According to DFT (LDA), A15 IrMo3(221) surface has an E_surf of 3.37 J/m^2. According to AFQMC on cohesion (with the RPA's size correction), rutile SnO2 in P42/mnm has an AFQMC cohesive energy of 4.89 eV per atom and a relative correlation contribution to the cohesive energy of 45 %. When SnO2 (P42/mnm) is measured, the cohesive energy is 1381.1 kJ/mol (atomisation enthalpy at 298 K). According to hybrid DFT (HSE06), WSr2O5 in C2/m has a computed smallest direct band-gap energy Eg,dir of 4.16 eV, a theoretical density of 6.72 g/cm³ and an E_compound − E_competing phases of -5 meV atom⁻¹. In the lab, WSr2O5 (Pna21) shows a band gap of 4.0 eV (powder, UV-vis diffuse reflectance). According to DFT (r2SCAN), RhLi2Ge in F-43m has an atomic volume of 12.9 Å³ per atom. According to DFT (r2SCAN), Zn9Ni2Ba in I41/amd has an enthalpy of formation of -0.22 eV per atom. According to DFT (r2SCAN), ZrNF(0001) surface in R-3m has an IP of 6.25 eV. At the DFT (r2SCAN) level, full-Heusler BiTlLi2(331) surface shows an E_surf of 0.38 J/m^2. At the GW (G0W0@r2SCAN) level, CF4 in C2/c shows a computed Eg of 15.59 eV. At the DFT (r2SCAN) level, Ru2BiO6(0001) surface in P-31m (remark: may be polar) shows an E_surf of 0.89 J/m^2. According to r2SCAN+rVV10, RuMgPrSrO6 in Pc has an enthalpy of formation of -2.73 eV per atom. At the DFT (r2SCAN) level, HfZnO3 in R-3c shows a net spin moment of 0.00 Bohr magnetons per atom. At the DFT (r2SCAN) level, KZnSb in P63/mmc shows an atomic volume of 31.2 Å³ per atom. In experiments on it, the volume is 31.24 Å³/atom (diffraction). According to r2SCAN+DMFT at 600 K, Ca3Ru2O7 in Cmc21 has a percentage of magnetic-ion-derived states at the poorer edge of the DMFT gap Eg, reported as 0 if Eg is zero or set by a wide band of 0.00 %. At the DFT (r2SCAN) level, BaMgSi in P4/nmm shows a net spin moment of 0.00 Bohr magnetons per atom. According to hybrid DFT (HSE06), Ba2SiSe4 in P21/m has a computed Eg of 3.25 eV. According to isotropic Eliashberg theory in PBEsol, CaCoNiSi2 in I-4m2 has a superconducting critical temperature Tc from the isotropic Eliashberg equations of 0.0 K. At the r2SCAN+rVV10 level, Sn4Mn(001) surface in I4/mmm shows an E_surf of 0.77 J/m^2. According to DFT (r2SCAN), Ga3Co2La3 in C2/m has a computed Eg of 0.00 eV. According to DFT (r2SCAN), Rh3FeY2 in P63/mmc has an atomic volume of 17.5 Å³ per atom. At the G0W0@r2SCAN (with r2SCAN's spin-orbit coupling added) level, Ca2Sb2O7 in Imma shows a computed smallest direct gap from G0W0 with spin-orbit coupling of 4.82 eV and a computed difference between the direct and fundamental band gaps (G0W0+SOC) of 0.28 eV. According to r2SCAN+rVV10, Hg2PdEu(001) surface in Cmcm has a work function Φ of 3.98 eV. According to DFT (r2SCAN), Cu2CaSr2TlO7(110) surface in P4/mmm has an E_surf of 1.10 J/m^2. According to DFT (r2SCAN), MnCo2Ge in Fm-3m has a largest atomic magnetic moment of 3.17 μB, a μ0M of 1.27 T, a spin polarization ratio at the Fermi energy (absolute value) of 80 % and an energy of the lowest non-ferromagnetic order relative to the ferromagnetic state of 149 meV per magnetic atom. Experiment gives it an ordered moment of 3.25 μB (for Mn, XMCD) and a saturation magnetisation of 1.259 T (L21). At the DFT (r2SCAN) level, NiAg2F4 in Pbam shows a bulk modulus B of 75 GPa. At the DFT (r2SCAN) level, Bi2Th3N2 in C2/m shows a theoretical density of 10.55 g/cm³, an E_compound − E_competing phases of -33 meV atom⁻¹, a cohesive energy per atom of 6.06 eV per atom and an electronic density of states at the Fermi level N(EF) of 0.02 per eV per atom. According to hybrid DFT (HSE06), BaTl2Te2 in R-3m has a computed Eg of 1.85 eV. According to DFT (r2SCAN), calcite-type AlBO3 in R-3c has an enthalpy of formation of -2.96 eV per atom. At the DFT (r2SCAN) level, Ni2ScSbO6 in R3 shows a net spin moment of 0.00 Bohr magnetons per atom. At the hybrid DFT (HSE06) level, In2V2O7 in Cm shows a net spin moment of 0.18 Bohr magnetons per atom. At the r2SCAN+rVV10 level, AlIn2Sb3 in I-4m2 shows a theoretical density of 5.26 g/cm³, an E_compound − E_competing phases of 8 meV atom⁻¹ and a cohesive energy per atom of 3.11 eV per atom. According to DFT (r2SCAN), SnPdSr in Pnma (no spin) has a bulk modulus B of 63 GPa. At the DFT (r2SCAN) level, AlTc2Ti3 in Fd-3m shows an atomic volume of 15.9 Å³ per atom.